First-principles data

Calculations on Li2AgLuCl6 (lithium silver lutetium chloride) (C2) with DFT (r2SCAN) yield a calculated bandgap energy of 4.32 eV.
With r2SCAN+D4, we obtain for IrTeBr (F-43m) a calculated bandgap energy of 1.00 eV.
With DFT (r2SCAN), we obtain for AcRa2SbO6 (R-3) a calculated bandgap energy of 4.23 eV.
Calculations on Al2O3 (aluminum oxide) (P-31c) with hybrid DFT (HSE06) yield a calculated bandgap energy of 7.62 eV. In experiments on Al2O3 (hR10, R-3c), the band gap is 8.7 eV (ceramic, >99% purity).
With hybrid DFT (HSE06), we obtain for KCu3S2 (potassium copper sulfide) (P-3m1) a calculated bandgap energy of 2.61 eV. In the lab, KCu3S2 (C2/m) shows a band gap of 1.46 eV (powder, UV-vis absorption).
Calculations on Na3AgS2 (Ibam) with hybrid DFT (HSE06) yield a calculated bandgap energy of 3.25 eV.
Calculations on antifluorite rubidium monoxide (Fm-3m) with hybrid DFT (HSE06) yield a calculated bandgap energy of 2.64 eV.
With hybrid DFT (HSE06), we obtain for Be2BCN (P63/mmc) a calculated bandgap energy of 2.05 eV.
With hybrid DFT (HSE06), we obtain for ordered Sn0.5Ge0.5Te (R-3m) a calculated bandgap energy of 0.44 eV.
Calculations on LaKSiS4 (P21/m) with hybrid DFT (HSE06) yield a calculated bandgap energy of 3.60 eV.
Calculations on LiCoAlH5 (Imm2) (no spin) with DFT (r2SCAN) yield a calculated bandgap energy of 0.00 eV.
With hybrid DFT (HSE06), we obtain for RuPSe (P21/c) a calculated bandgap energy of 2.03 eV.
With vdW-DF-cx, we obtain for CuI (copper iodide) (Cm) a calculated bandgap energy of 0.00 eV. Experimentally, CuI (cubic (Td)) has a band gap of 3.12 eV (single crystal, direct).
Calculations on GdOsSi3 (gadolinium osmium silicide) (I4mm) with DFT (r2SCAN) yield a calculated bandgap energy of 0.00 eV.
Calculations on BaRuH8 (barium ruthenium hydride) (P4/nnc) with hybrid DFT (HSE06) yield a calculated bandgap energy of 4.57 eV.
With DFT (PBE), we obtain for KPF6 (potassium hexafluorophosphate) (R-3m) a calculated bandgap energy of 7.00 eV.
Calculations on AgK5O2I2 (Pbam) with hybrid DFT (HSE06) yield a calculated bandgap energy of 3.18 eV.
With r2SCANh, we obtain for CaCo4O5 (calcium cobalt oxide) (Pbcn) a calculated bandgap energy of 1.84 eV.
Calculations on Na3PO4 (tribasic sodium phosphate) (I-42m) with hybrid DFT (HSE06) yield a calculated bandgap energy of 5.70 eV.
Calculations on ZnS2O7 (zinc disulfate) (C2) with DD-r2SCANH with spin-orbit coupling yield a calculated bandgap energy of 9.35 eV.
Calculations on ordered Mg0.5Cd0.5Te (I-42d) with r2SCAN+rVV10 yield a calculated bandgap energy of 2.11 eV.
Calculations on Li11BiO8 (lithium bismuth oxide) (P-3m1) with hybrid DFT (HSE06) yield a calculated bandgap energy of 3.00 eV.
With hybrid DFT (HSE06), we obtain for CaSb2 (calcium diantimonide) (P21/m) a calculated bandgap energy of 0.00 eV. In experiments on it, the band gap is 0 eV (a metal, no gap).
With DFT (PBE), we obtain for NaClO4 (sodium perchlorate) (P3121) a calculated bandgap energy of 5.40 eV.